DFT results

- BiCuMo6O24Sc2 (space group No. 4): r2SCAN (remark: the magnetic order is undecided) net magnetic moment 0.1 μB/atom
- Ge3Li4Pd8Rh4Si3 (space group No. 12), (100) surface plane: r2SCAN adsorption energy of whole CO2 in r2SCAN -0.33 eV
- Th3Rh3Sb4 (space group I-43d): r2SCAN net magnetic moment 0.0 μB/atom
- In2O7Sn2 (space group No. 62): r2SCAN density 7.14 g/cm³, cohesive energy 4.62 eV/atom
- ErNiGe (space group P63/mmc): a learned potential, on a structure that the potential relaxed and DFT didn't volume by a learned potential, on a structure that it relaxed and DFT didn't 17.50 Å³ per atom, formation energy by a learned potential, on a structure that it relaxed and DFT didn't -0.816 eV per atom, energy above rivals by a learned potential, on a structure that it relaxed and DFT didn't 49 meV per atom
- SiTiZr (space group No. 139), (114) surface plane: PBEsol surface energy 2.2 J/m2
- SrLu2O4 (strontium lutetium oxide) (space group No. 62): r2SCAN formation energy -3.6 eV/atom
- Ga18TaTi6Zn3 (space group No. 99): OFR2 volume 15 Å³/atom
- Cu2GeMgSe4 (space group No. 121), H interstitial (H_i): the study of a defect (r2SCAN+rVV10, against HSE06's band edges) defect's formation energy in mid-gap, under the growth that favours it 1.74 eV
- B8Hg2Sc5 (space group No. 166), (0001) surface plane: r2SCAN adsorption energy of O by r2SCAN 1.63 eV
- HfIn (space group No. 63), (001) surface plane: PBEsol work function 4.0 eV
- CaSe (calcium selenide) (space group No. 194): the study of doping limits (r2SCAN, against HSE06's band edges) p-type doping limit above the valence-band top -0.45 eV, n-type doping limit below the conduction-band bottom -0.96 eV, higher doping limit -0.45 eV
- Mg6N2PSb (space group No. 123): r2SCAN calculated band gap 1.7 eV
- AgAlS2 (silver aluminum sulfide) (space group No. 33), Be on the Al site (Be_Al): r2SCAN+rVV10, against HSE06's band edges defect's donor level, below the conduction-band bottom 3.13 eV, defect's acceptor level, above the valence-band top 0.24 eV, defect's deepest level, from the nearer band edge 0.24 eV
- Ag3ZnIn (space group P-1), (010) surface: RPA, on RPBE's structures (remark: relaxed again to a volume 9% larger than its try's) adsorption energy of OH in the RPA 0.02 eV
- Mg3Ni3Al2 (space group R-3m), (11-23) surface, no spin: r2SCAN surface energy 1.6 J/m2
- AuCa (space group No. 63), (101) surface plane: r2SCAN surface energy 0.7 J/m2
- Bi3La4NiS (space group No. 160): r2SCAN+rVV10 volume 30 Å³/atom
- TlBiS2 (thallium bismuth sulfide) (space group No. 166), (10-14) surface plane: r2SCAN surface energy 0.2 J/m2
- ORbTe2Zr2 (space group No. 123): PBEsol density 5.65 g/cm³, energy above competing phases 43 meV/atom, states at Fermi level 0.26 per eV per atom
- As2MgSn (space group No. 115): r2SCAN bulk modulus 54 GPa
- CaAl2S4 (calcium thioaluminate) (space group No. 97): HSE06 calculated band gap 4.6 eV; vs experiment: CaAl2S4 (Fddd): band gap 4.63 eV (single crystal, 300 K, optical energy gap)
- Cs2O4SiSr (space group No. 11): r2SCAN formation energy -2.7 eV/atom
- In2MgS3Se (space group No. 76): r2SCAN+rVV10 shear modulus 27 GPa, Young's modulus 71 GPa
- SSe3Sn4Sr2Te2 (space group No. 156): r2SCAN+rVV10 density 5.51 g/cm³, energy above competing phases 71 meV/atom, cohesive energy 3.82 eV/atom
- Mg26S27Zn (space group No. 216): r2SCAN bulk modulus 60 GPa
- Au4C3Ta5 (space group No. 166): r2SCAN formation energy -0.4 eV/atom
- Cu5Y3 (space group No. 62), elements: metals: r2SCAN energy of the cheapest swap of two unlike atoms 1.71 eV
- Hf2N6RbZr3 (space group No. 164): r2SCAN formation energy -1.7 eV/atom
- B2Eu3Ni7 (space group No. 166): r2SCAN bulk modulus 114 GPa
- Pb2Ta2O7 (lead pyrotantalate) (space group No. 15): r2SCAN+rVV10 net magnetic moment 0.0 μB/atom
- ZrCo2Be2 (space group C2/m), no spin: r2SCAN formation energy -0.1 eV/atom